DFT results

| formula | space group | case | measured | method | remark | result |
|---|---|---|---|---|---|---|
| monoclinic Ga2Al2NAs3 | Pm | - | - | DFT (PBE) | - | average distance from As to its 4 nearest neighbors 2.453 Å |
| vacancy-ordered double perovskite Cs2PtI6(111) surface | - | 19.5 Å film | - | HSE06@PBE | - | ionization potential (IP) 6.00 eV |
| monoclinic Ge2SiC | Cm | - | - | DFT (PBEsol) | - | unit cell dimension a 11.62 Å; unit-cell edge length b 3.549 Å; c-axis length 6.297 Å |
| trigonal ordered Sn0.1875Ge0.5625Si0.25 | P3m1 | - | - | PET-OMAD-S (machine-learned potential) | - | formation energy 0.07 eV atom⁻¹ |
| monoclinic InGaAlSb2As | Pm | - | - | PET-OMat-S+D3(BJ) (machine-learned potential) | - | Hill-averaged shear modulus GH 26.19 GPa; aggregate Young's modulus Y (VRH) 67.24 GPa; maximum zone-centre vibrational frequency of the computational cell 331.4 1/cm; mixing enthalpy with respect to Pm InGaAlAs3 and Pm InGaAlSb3 26.54 meV atom⁻¹; ν_VRH 0.284; empirically estimated Vickers hardness 3.955 GPa |
| SnGe2SeTe2 | P3m1 | - | - | rSCAN | - | CBM effective mass 0.25 m_e |
| Ga5P4As | R3m | (11-20) surface, 5.9 Å film | - | DFT (PBE) | - | ionization potential (IP) 5.33 eV |
| WMoAl10 | P312 | - | - | DFT (PBE) | - | formation energy -0.20 eV atom⁻¹ |
| orthorhombic BaSrTiSnO6 | Pmmm | - | - | TPSS | doubtful: it includes the strain energy of another functional's geometry | mixing enthalpy with respect to P4/mmm Ba2TiSnO6 and P4/mmm Sr2TiSnO6 2.567 meV atom⁻¹ |
| NiNbO4 | P2/c | (010) surface, 10.9 Å film | - | DFT (PBEsol) | - | total magnetic moment per atom 0.17 Bohr magnetons per atom |
| hexagonal LaYAl6 | P-6m2 | - | - | DFT (r2SCAN) | - | N(E) within ~0.2 eV of EF 0.303 states/eV per atom |
| rhombohedral In2AlGaSb4 | R3m | Hg atom occupying an In lattice site (HgIn) (site 1 of 2), 1 in 8 | - | r2SCAN+D4 | - | calculated E_LUMO − E_HOMO 0.000 eV |
| LiBiPb2O6 | R3 | Hf substituting for Pb (site 2 of 2), 1 in 6 | - | DFT (PBEsol) | - | unit cell dimension a 5.724 Å; c-axis length 14.55 Å; mean dopant-site bond length (CN = 6) 2.085 Å; ΔV_atom/V_atom -1.499 % |
| MgCdZn2O4 | I4/mmm | - | - | DFT (PBE) | - | mean atomic volume 11.0 Å³/atom |
| monoclinic ordered Sn0.125Si0.375Ge0.5 | Cm | - | - | DFT (PBEsol) | - | formation energy 0.06 eV atom⁻¹ |
| cuprite-type Ag2O(111) surface | - | 10.9 Å film | - | PET-OMat-S (machine-learned potential) | - | γ_surf 0.47 J/m² |
| PtPdSi2 | Pmc21 | - | - | SCAN | - | N(E) within ~0.4 eV of EF 0.243 states/eV per atom |
| orthorhombic Cd3SeS2 | Imm2 | - | - | r2SCAN+D3(BJ) | - | hole effective mass mh* harmonically averaged over directions 0.327 m_e; mixing enthalpy with respect to F-43m CdSe and F-43m CdS 2.936 meV atom⁻¹ |
| hexagonal TaInSe2(11-20) surface | P-6m2 | 6.8 Å film | - | DFT (PBE) | doubtful: it includes the strain energy of another functional's geometry | γ_surf 0.79 J/m² |
| orthorhombic Ti4CN3 | Pmmm | O atom occupying a N lattice site (ON) (site 2 of 2), 16.7% O | - | DFT (PBEsol) | - | unit cell dimension a 2.988 Å; unit-cell edge length b 4.232 Å; c-axis length 6.005 Å; mean dopant-site bond length (CN = 6) 2.195 Å; ΔV_atom/V_atom 0.595 % |
| monoclinic W2Pt4NiSi5 | Pm | - | - | LAK | - | N(E) within ~0.4 eV of EF 0.397 states/eV per atom |
| cubic PdSe2(010) surface | - | 12.5 Å film | - | optB86b-vdW | - | N(E) within ~0.2 eV of EF 0.461 states/eV per atom |
| monoclinic NaLiV2O6(001) surface | C2/c | 5.4 Å film | - | PET-OMat-S (machine-learned potential) | - | γ_surf 0.36 J/m² |
| cubic ordered GaSb0.75P0.25 | P-43m | neutral Sb-site vacancy (VSb), 32-atom cell | - | DFT (PBE) | - | N(E) within ~0.4 eV of EF 0.170 states/eV per atom |
| trigonal AuInTe2(11-20) surface | P3m1 | 9.1 Å film | - | DFT-LDA | doubtful: it includes the strain energy of another functional's geometry | γ_surf 0.23 J/m² |
| half-Heusler YNiBi | F-43m | - | a = 6.41 Å (half-Heusler (MgAgAs type), single crystal, X-ray diffraction) | DFT (PBEsol) | - | unit cell dimension a 6.389 Å |
| orthorhombic Ge2Si5 | Imm2 | neutral Si on the Ge site (SiGe) (site 3 of 4), 28-atom cell | - | hybrid DFT (HSE06) | - | calculated widest DOS gap near the Fermi level EF 1.042 eV; calculated E_LUMO − E_HOMO 1.042 eV |
| tetragonal CoSn2 | I4/mcm | neutral Co-site vacancy (VCo), 24-atom cell, Sn-rich | - | DFT (PBE) | - | energy of formation 0.31 eV |
| trigonal HfNbCrN3(11-20) surface | P3m1 | 7.9 Å film | - | DFT (r2SCAN) | doubtful | N(E) within ~0.2 eV of EF 0.513 states/eV per atom |
| trigonal SnGe2(10-11) surface | P-3m1 | 10.5 Å film, hydrogen-capped | - | AM05 | - | N(E) within ~0.2 eV of EF 0.040 states/eV per atom |
| PbSbS2Br | C2/m | As substituting for S (4-fold site), 1 in 12 | - | PBE+D3 | doubtful: it includes the strain energy of another functional's geometry | substitution energy 1.55 eV |
| ramsdellite MnO2 | Pnma | - | - | DFT (PBEsol) | not the ground state | total magnetic moment per atom 1.00 Bohr magnetons per atom |